formula	space group	case	theory	remark	result	experimental value
GeSb2Te4	-	sheet, +0.5% uniaxial strain in its plane, at right angles to a shortest lattice vector	rSCAN	doubtful	electron affinity 4.26 eV	-
B1 mercury telluride	-	-	r2SCAN+D3(BJ)	-	K_0 57 GPa	HgTe (F-43m): bulk modulus 42.3 GPa
zinc-blende scandium nitride	F-43m	at 4.5 GPa	HSE06 hybrid DFT	-	calculated lowest direct bandgap 3.658 eV	ScN (rock-salt, Fm-3m) at ambient pressure: smallest direct gap 2.1 eV
MnFe3Ni4	I4/mmm	+0.5% uniaxial strain along [001]	DFT (PBE)	-	average volume per atom 11.5 A^3/atom	-
lutetium phosphate	P6_222	-	PBE+D4	-	effective mass of electrons 0.53 m_e	-
Ca2LuVO6	P2_1/c	-	PBE+U	-	lattice parameter along the a axis 5.491 angstrom; b lattice parameter 5.677 angstrom; c-axis lattice parameter 9.566 angstrom; cell angle beta (conventional cell) 124.6 degrees	-
GeAsSe	-	sheet, +3% biaxial strain in its plane	DFT-LDA	-	ionization potential 5.87 eV	-
ordered LiCl0.8Br0.2	I4/mmm	-	DFT (PBEsol)	-	density 2.503 g/cc; average nearest-neighbor distance 2.505 angstrom; lattice parameter along the a axis 3.642 angstrom; c-axis lattice parameter 25.66 angstrom; mean distance between the lithium site and the 6 closest atoms 2.572 angstrom	-
Ni2CuSn	F-43m	-	DFT (PBEsol)	-	formation enthalpy -0.04 eV per atom	-
Nb3MoO6	R3	-	r2SCAN meta-GGA	-	lattice parameter along the a axis 4.882 angstrom; c-axis lattice parameter 16.43 angstrom; density 6.911 g/cc; average nearest-neighbor distance 2.091 angstrom	-
AuAg9In2	Cmmm	+1.6% uniaxial strain along [100]	PET-MAD-S 1.6 (machine-learned potential)	-	average volume per atom 18.1 A^3/atom	-
ordered CuAsS1.5Te0.5Se	Cm	-	DFT (PBE)	-	formation enthalpy -0.01 eV per atom	-
W3Pd2Si4	C2/m	-	TPSS	-	N(E) within ~0.2 eV of E_F 0.594 states/eV per atom	-
orthorhombic nickel germanide	Pnma	-	DFT-LDA	-	N(E) within ~0.2 eV of E_F 0.273 states/eV per atom	-
ordered Hf0.5Ti0.5NF	P-4m2	-	revPBE	doubtful	directional harmonic mean hole mass ⟨1/m_h*⟩⁻¹ 1.147 m_e	-
NiAl	R-3m	+4.5% biaxial strain in the (0001) plane	DFT (PBEsol)	-	strain perpendicular to the (0001) plane -2.343 %	-
L12 Pt3Sn	Pm-3m	-	PW91	-	average volume per atom 16.9 A^3/atom	volume 16.00 Å³/atom (diffraction)
Pt6GaPb	P4/mmm	-	PW91	-	N(E) within ~0.2 eV of E_F 0.506 states/eV per atom	-
PbRuP2	R3m	at 4 GPa	DFT (PBE)	-	calculated energy gap 0.00 eV	-
Zr2VRu3Si3	Amm2	-	rSCAN	-	magnetic moment per atom 0.19 μ_B/atom	-
SiC7	P-43m	+1.6% biaxial strain in the (001) plane	PET-OMat-S (machine-learned potential)	without LO-TO splitting	highest Γ-point phonon frequency 1172 cm-1	-
stannite-type copper cadmium tin sulfide	-	-2.4% biaxial strain in the (001) plane	r2SCAN meta-GGA	-	average volume per atom 20.8 A^3/atom	-
As2P5I3	Cm	at 6 GPa	PBE+D3(BJ)	doubtful	N(E) within ~0.2 eV of E_F 0.327 states/eV per atom	-
MgLaScO4	I4mm	-	SCAN	-	formation enthalpy -3.34 eV per atom	-